Computed values

Crystal & Space group & System & measured & Functional & Remark & Result \\
\hline
LiCo₆P₄ & P6̄m2 & -3% biaxial strain parallel to (112̄0) & - & PBE & - & theoretical energy gap 0.00 eV \\
SrScCuS₃ & Cmcm & fixed SrLuCuS₃ cell & - & PBE & - & conduction-band effective mass 0.80 m0 \\
Cd₂HgF₆ & P3̄m1 & - & - & SevenNet-l3i5 (machine-learned potential) & - & formation energy from the elements -1.98 eV atom⁻¹ \\
aluminum chloride (AlCl₃) & - & 2D sheet & - & PBE & - & theoretical minimum vertical band gap 5.524 eV \\
InGaO₃ & R3c & - & InGaO3 (P63/mmc): volume 11.42 Å³/atom (diffraction) & PET-OMAD-S (machine-learned potential) & - & cell volume per atom 11.1 Å³ per atom \\
ZrTiNbN₃ & Imm2 & - & - & PBE & - & cell volume per atom 11.0 Å³ per atom \\
MgIrP₂ & R3m & - & - & PBE & - & cell length a 3.869 Å; c-axis length 19.44 Å; density ρ 5.506 g/cm3; mean nearest-neighbor separation 2.323 Å; minimum distance from Mg to its nearest neighbors 2.502 Å; maximum distance from Mg to its first-shell neighbors 2.615 Å \\
Au₂TeO₃ & Pma2 & - & - & rev-vdW-DF2 & - & formation energy from the elements -0.42 eV atom⁻¹ \\
c-hafnium oxide & - & at p = 9 GPa & HfO2 (phase not stated) at ambient pressure: smallest direct gap 5.9 eV & HSE06@PBE & - & theoretical minimum vertical band gap 5.691 eV \\
LaYGa₂O₆ & P4/mmm & - & - & PBE & doubtful & directionally averaged hole effective mass (harmonic mean) 1.957 m0 \\
SnPb₂SiGe₄ & Amm2 & +1.5% biaxial strain parallel to (010) & - & PBEsol & doubtful: the average over energy may be far from the value at the Fermi level itself, and can even change the other way & mean density of states in a window of roughly ±0.2 eV centred on E_F 0.120 states/eV per atom \\
TaSiCSn & P3m1 & - & - & PBE & - & formation energy from the elements 0.56 eV atom⁻¹ \\
Pd₃Ni₅Si₈ & Pm & +1.5% biaxial strain parallel to (010) & - & PBE & - & maximum distance from Si to its first-shell neighbors 2.702 Å; out-of-plane strain ε_⊥ for the (010) orientation -2.548 % \\
MnFeCoNi & P3m1 & - & - & MACE-MPA-0 (machine-learned potential) & - & cell volume per atom 11.0 Å³ per atom \\
LuAlHfO₅ & Amm2 & at p = 6 GPa & - & PBEsol & - & cell volume per atom 12.5 Å³ per atom \\
Cd₃Zn₃S₅Se & Cm & - & - & GLLB-SC & - & directionally averaged hole effective mass (harmonic mean) 0.423 m0 \\
Ir2PtNiSi4 & Pm & - & - & PBE & - & mean density of states in a window of roughly ±0.2 eV centred on E_F 0.239 states/eV per atom \\
Cd₄Zn₄S₃Te₅ & P3m1 & - & - & PBEsol & - & formation energy from the elements -0.43 eV atom⁻¹ \\
Sc₄AlN₅ & Immm & +4.5% biaxial strain in (001), no Poisson relaxation & - & MACE-MPA-0 (machine-learned potential) & - & energy relative to the unstrained structure 64.59 meV/atom; ⟨σ_∥⟩ (tension positive) 19.25 GPa \\
ZnGePAs & R3m & +2% biaxial strain in the (0001) plane & - & LDA & - & mean density of states in a window of roughly ±0.2 eV centred on E_F 0.208 states/eV per atom; Fermi velocity averaged over the Fermi surface 4.439 10⁵ m/s; energy relative to the unstrained structure 8.038 meV/atom; ⟨σ_∥⟩ (tension positive) 2.987 GPa \\
2H-silicon carbide & - & at p = 10 GPa & SiC (3-layer polytype, F-43m) at ambient pressure: highest zone-centre phonon 795 cm⁻¹ (Raman) & PBEsol & without LO-TO splitting & ω_max(Γ) 870 1/cm \\
anti-CdCl2-type cesium oxide & R3̄m & -1.5% biaxial strain parallel to (0001) & unstrained Cs2O (R-3m): volume 33.10 Å³/atom (diffraction) & revPBE+D3(BJ) & - & cell volume per atom 33.4 Å³ per atom \\
SnSi₅ & P2₁/m & +2% biaxial strain in (001), no Poisson relaxation & - & GFN1-xTB (tight binding) & - & energy relative to the unstrained structure 10.32 meV/atom; ⟨σ_∥⟩ (tension positive) 3.342 GPa \\
Cd₄Te₃Se & Pm3̄m & - & - & SevenNet-0 (machine-learned potential) & - & bulk modulus B_0 50 GPa \\
AgTiAl2 & P-6m2 & on the lattice of AgCuAl2 & - & AM05 & - & mean density of states in a window of roughly ±0.2 eV centred on E_F 0.500 states/eV per atom; Fermi velocity averaged over the Fermi surface 4.004 10⁵ m/s \\
DyMn₂P₂ & C2/c & - & - & PBE & - & formation energy from the elements -0.61 eV atom⁻¹ \\
Fe₃CoPt₄Ni₄ & Pmm2 & - & - & PET-OMat-S (machine-learned potential) & - & cell volume per atom 12.8 Å³ per atom \\
cesium hexabromoselenate (Cs₂SeBr₆) & Fm3̄m & -1% biaxial strain parallel to (001) & - & PBE & - & energy relative to the unstrained structure 0.509 meV/atom; ⟨σ_∥⟩ (tension positive) -0.245 GPa \\
Hf2MoCN2 & P-3m1 & - & - & SevenNet-0 (machine-learned potential) & - & bulk modulus B_0 289 GPa \\
Na₄PtPdF₁₂ & R3̄m & - & - & SCAN & - & conduction-band effective mass 2.76 m0 \\
SnPbZrTiO₆ & Imm2 & - & - & PBEsol & doubtful & conduction-band effective mass 0.90 m0 \\
MoSTe & - & 2D sheet & - & HSE06 & - & theoretical minimum vertical band gap 0.698 eV \\